formula; symmetry; case; theory; result; lab value
orthorhombic ordered InP0.25As0.75; Pmm2; Te substituting for As (site 2 of 2), doped with 8.33% tellurium; PBE; "lattice parameter along the a axis 4.370 angstrom; length of lattice vector b 8.737 angstrom; lattice constant c 6.178 angstrom; avg. dopant–NN distance (4 neighbors) 2.935 angstrom; per-atom volume change ΔV/V_0 2.291 %"; -
monoclinic ordered Hf0.5Zr0.5GeO4; C2; -; r2SCAN; "lattice parameter along the a axis 6.877 angstrom; length of lattice vector b 10.53 angstrom; lattice constant c 4.863 angstrom"; -
LiNbO3-type ZnGeO3; R3c; -; PBEsol; "lattice parameter along the a axis 5.031 angstrom; lattice constant c 13.08 angstrom; density ρ 6.463 g/cm³; average nearest-neighbor distance ⟨d_NN⟩ 1.899 angstrom; shortest nearest-neighbor distance 1.880 angstrom"; -
cubic ordered InSb0.75As0.25; P-43m; -; PBEsol; lattice parameter along the a axis 6.417 angstrom; -
TeSe5; P1; -; PBE+D3(BJ); "lattice parameter along the a axis 5.285 angstrom; length of lattice vector b 8.199 angstrom; lattice constant c 8.199 angstrom"; -
rhombohedral Ti6NbN7; R-3m; -; PBE; "lattice parameter along the a axis 3.015 angstrom; lattice constant c 52.03 angstrom"; -
cubic Ti6IrAu; Pm-3; Pd substituting for Au, 1/4 substitution; PBEsol; "lattice parameter along the a axis 4.989 angstrom; avg. dopant–NN distance (12 neighbors) 2.782 angstrom; per-atom volume change ΔV/V_0 -0.324 %"; -
monoclinic ordered PdGe0.5Si0.5; P2_1/m; -; PBEsol; "lattice parameter along the a axis 5.666 angstrom; length of lattice vector b 3.474 angstrom; lattice constant c 6.175 angstrom; density ρ 8.568 g/cm³; average nearest-neighbor distance ⟨d_NN⟩ 2.451 angstrom; angle between the a and c axes of the conventional cell 90.09 degrees"; -
Pb3Hf3N8; Imm2; S substituting for N (site 4 of 4), 1 in 16; PBE; "lattice parameter along the a axis 6.688 angstrom; length of lattice vector b 6.674 angstrom; lattice constant c 9.692 angstrom; avg. dopant–NN distance (4 neighbors) 2.653 angstrom; per-atom volume change ΔV/V_0 4.701 %"; -
Janus SnSSe; -; Br substituting for S, 1/9 substitution; PBE+D3(BJ); "lattice parameter along the a axis 3.769 angstrom; lattice constant c 5.961 angstrom; avg. dopant–NN distance (3 neighbors) 2.893 angstrom; per-atom volume change ΔV/V_0 2.235 %"; -
monoclinic ordered GeSn1.5Si0.5N4; Pm; -; r2SCAN; "lattice parameter along the a axis 8.368 angstrom; length of lattice vector b 3.216 angstrom; lattice constant c 8.436 angstrom; angle between the a and c axes of the conventional cell 119.6 degrees"; -
cubic ZnIn2S4; Fd-3m; -; LDA; lattice parameter along the a axis 10.49 angstrom; a = 10.622 Å
rhombohedral ordered Sn0.25Si0.75; R3; -; PBE; "lattice parameter along the a axis 7.018 angstrom; lattice constant c 20.06 angstrom"; -
monoclinic ordered SnS1.75Se0.25; Pm; -; PBE+D3(BJ); "lattice parameter along the a axis 6.381 angstrom; length of lattice vector b 3.686 angstrom; lattice constant c 11.73 angstrom"; -
In4Se3S; C2/m; -; PBE+D3(BJ); "lattice parameter along the a axis 33.98 angstrom; length of lattice vector b 3.995 angstrom; lattice constant c 6.917 angstrom; angle between the a and c axes of the conventional cell 101.4 degrees"; -
stannite Cu2MnSnS4; -; Ni substituting for Cu, 1/8 substitution; PBEsol; "lattice parameter along the a axis 5.401 angstrom; lattice constant c 10.63 angstrom; avg. dopant–NN distance (4 neighbors) 2.195 angstrom; per-atom volume change ΔV/V_0 -0.955 %"; -
monoclinic Ta5NbN6; Cm; Zr substituting for Ta (site 4 of 4), 1/10 substitution; PBEsol; "lattice parameter along the a axis 10.40 angstrom; length of lattice vector b 5.815 angstrom; lattice constant c 5.199 angstrom; avg. dopant–NN distance (6 neighbors) 2.209 angstrom; per-atom volume change ΔV/V_0 1.085 %"; -
rhombohedral InSbSeTe2; R3m; -; PBE+D3(BJ); "lattice parameter along the a axis 4.189 angstrom; lattice constant c 28.74 angstrom"; -
CdZnSSe; P3m1; Br substituting for S (next to 4 Zn), 25% Br; PBE; "lattice parameter along the a axis 4.195 angstrom; lattice constant c 13.86 angstrom; avg. dopant–NN distance (4 neighbors) 2.735 angstrom; per-atom volume change ΔV/V_0 6.456 %"; -
MgZn2O3; I-4m2; -; PBEsol; "lattice parameter along the a axis 3.242 angstrom; lattice constant c 13.52 angstrom"; -
TaN; P-62m; -; PBE; "lattice parameter along the a axis 5.231 angstrom; lattice constant c 2.924 angstrom"; a = 5.191, c = 2.906 Å (ε, hexagonal)
monoclinic K6Si2O7; P2_1/c; -; r2SCAN; "lattice parameter along the a axis 6.436 angstrom; length of lattice vector b 8.871 angstrom; lattice constant c 10.85 angstrom; angle between the a and c axes of the conventional cell 124.9 degrees"; -
Ge7C; P-43m; As substituting for C, 1 in 4; PBE; "lattice parameter along the a axis 5.562 angstrom; avg. dopant–NN distance (4 neighbors) 2.597 angstrom; per-atom volume change ΔV/V_0 4.226 %"; -
monoclinic ordered Ge0.25Si0.75; C2/m; Al substituting for Ge, 1/8 substitution; PBEsol; "lattice parameter along the a axis 12.91 angstrom; length of lattice vector b 3.884 angstrom; lattice constant c 6.748 angstrom; avg. dopant–NN distance (4 neighbors) 2.439 angstrom; per-atom volume change ΔV/V_0 0.382 %"; -